Calculated properties

DFT-r2SCAN run on N2 Na2 Ta1 (No. 164) finished: calculated band gap = 0.00 eV
HISS run on Al1 Bi2 In1 Se6 (No. 160) finished: calculated electronic band gap at the HISS level = 1.29 eV, calculated HISS minimum direct gap minus fundamental gap = 0.07 eV
PET-OMAD run on Na2 S4 Si1 Zn1 (No. 121) finished: thermal pressure coefficient at 300 K from a machine-learning potential = 3.10 MPa/K
DFT-r2SCAN run on CsCl-type YAl finished: V/N = 23.4 A^3/atom
r²SCAN, from the optical spectrum run on Cu1 I1 Sb2 Te2 (No. 164) finished: free-carrier plasma frequency ωp = 2.38 eV
DFT-r2SCAN run on Al1 Pt1 Zn1 (No. 216) finished: V/N = 17.1 A^3/atom
DFT-r2SCAN run on Ra2AuTl (Amm2) finished: crystallographic density Dx = 8.80 g/cc, atomisation energy per atom = 2.59 eV/atom, DOS at EF = 0.73 per eV per atom
DFT-r2SCAN run on Al1 Hf1 Os2 (No. 225) finished: electrical resistivity due to phonon scattering at 300 K in the direction of highest conductivity, calculated with r²SCAN = 18.72 micro-ohm cm, resistivity ratio of the least conductive to the most conductive direction at the r2SCAN level = 1, electrical resistivity due to phonon scattering at 77 K, calculated with Ziman's formula and the r2SCAN functional = 3.05 micro-ohm cm, temperature coefficient of resistivity (TCR) due to electron-phonon scattering at 300 K, calculated with r2SCAN = 0.36 % per K, Drude relaxation time at 300 K (r2SCAN) = 10.8 fs, plasma energy ħω_p (r2SCAN) = 4.91 eV
r²SCAN with independent particles and G0W0's gap, at long wavelengths run on LaMgSnH (P-6m2) finished: Δn(ω→0) in the IPA = 0.035, n(0) (IPA) = 4.23
a fit to the RPA's screening (on r²SCAN's bands) run on rhombohedral BaTiO3 (R3m) finished: screening parameter = 1.44 Å⁻¹
an independent-particle absorption spectrum (r²SCAN+rVV10, shifted to HSE06's gap) run on Ag1 Au1 Cs3 I5 (No. 9), gap: HSE06, wavelength: 1550, thickness: 500 finished: calculated absorption onset offset E_onset − Eg = 0.21 eV, real part of the complex refractive index at 1550 nm = 2.00, birefringence at a wavelength of 1550 nm = 0.067
DFT-r2SCAN run on Ge3 Lu3 Y2 (No. 193) finished: r.m.s. velocity on the Fermi surface = 2.43 10⁵ m/s
DFT-r2SCAN run on Al1 O1 Y3 (No. 221) finished: ρ(300 K) = 31.2 micro-ohm cm
DFT-PBEsol run on Ag2 Ba1 Ge2 (No. 139) finished: minimum eigenvalue of the electron-phonon resistivity tensor ρe-ph at 300 K = 9.98 micro-ohm cm, ρ_max/ρ_min over crystal directions = 2.00, Ziman resistivity ρe-ph at T = 77 K = 2.89 micro-ohm cm, phonon-limited TCR at 300 K = 0.349 % per K, electron mean free time in the Drude model at 300 K = 11.6 fs, DFT-PBEsol intraband plasma frequency = 5.31 eV
DFT-r2SCAN run on La3 Yb1 (No. 139) finished: site magnetic moment (max.) = 0.30 Bohr magnetons, magnetic polarization J = 0.00 T, abs((N_↑ − N_↓)/(N_↑ + N_↓)) at EF = 0.0 %, lowest energy among non-FM spin configurations, referenced to FM = -4 meV per magnetic atom
r²SCAN, with a core hole run on CaSeO2 (P1), element: Se finished: average Se 3d5/2 binding energy (core-hole method) = 56.19 eV, range of Se 3d5/2 core-level binding energies across sites = 5.88 eV
DFT-r2SCAN run on Cu2 P4 Sr1 (No. 139) finished: net spin moment = 0.00 μB per atom
DFT-PBEsol run on Ag1 Cu1 Pt2 (No. 164) finished: net spin moment = 0.00 μB per atom
DFT-r2SCAN run on half-Heusler LiAuSb finished: electrical resistivity of a square nanowire 8 nm wide at 300 K (r2SCAN) = 24.2 micro-ohm cm
optB86b-vdW run on cotunnite-type plumbous bromide finished: V/N = 30.4 A^3/atom [measured: volume 30.34 Å³/atom (diffraction)]
r²SCAN+rVV10 run on Ga2Se2S (Imm2) finished: static εr = 9.9
DFT-r2SCAN run on C2 Cl1 Sc3 (No. 164) finished: V/N = 15.0 A^3/atom
DFT-HSE06 run on Na2CaZrF8 (I-4) finished: calculated band gap = 8.44 eV
DFT-PBEsol run on L10 CoPt (P4/mmm) finished: minimum eigenvalue of the electron-phonon resistivity tensor ρe-ph at 300 K = 3.62 micro-ohm cm, average phonon-limited current spin polarization = 69 %, magnitude of the average transport spin polarization (electron–phonon scattering only) = 69 %, phonon-limited current spin polarization P, maximized over direction = 72 %